Simulation summary

Compound; Space group; Theory; Remark; ΔH_f [eV per atom]; experiment
La1 Mg2 Pt4 Sc2 Y1; C222, No. 21; hybrid DFT (HSE06); -; -1.08; -
Fr2 H4 Zn1; I4/mmm, No. 139; DFT (r2SCAN); -; -0.12; -
O2 Sc1 Sn1; R-3m, No. 166; rSCAN; doubtful: it includes the strain energy of another functional's geometry; -2.66; -
Al1 Pd1 Pt2 Ti3 Zn2; Amm2, No. 38; SevenNet-l3i5 (machine-learned potential); -; -0.77; -
HfNbSi2C4; P3m1; rMS-RPBEl; -; -0.02; -
Ag6 Se6 Te1; R-3m, No. 166; r2SCAN+SOC; -; -0.01; -
SrCdZn2Sn; Imm2; PET-MAD-S 1.6 (machine-learned potential); -; -0.31; -
Mo1 Pd3; P63/mmc, No. 194; hybrid DFT (HSE06); -; -0.02; -
A15 Nb3Au; -; DFT (PBEsol); -; -0.14; -
RhAsSe; P213; DFT (PBEsol); -; -0.62; -
Ga1 Tl2 Zr1; I4/mmm, No. 139; TM; -; -0.13; -
B2 C1 Ta2 W1; Amm2, No. 38; DFT (LDA); doubtful: it includes the strain energy of another functional's geometry; 0.06; -
Bi2 Li1 O6 Ru1; R3, No. 146; SevenNet-l3i5 (machine-learned potential); not the ground state; -1.24; -
Ag3 Au1 Se2; R32, No. 155; hybrid DFT (HSE06); -; -0.15; Ag3 Au1 Se2 (I4132): formation enthalpy = -77 kJ/mol (at 298 K, by galvanic cell measurements)
La1 O6 P1 Ra2; Fm-3m, No. 225; DFT (PBEsol); -; -2.76; -
Al1 Ga1 In2 N4; Pm, No. 6; hybrid DFT (HSE06); doubtful; -0.37; -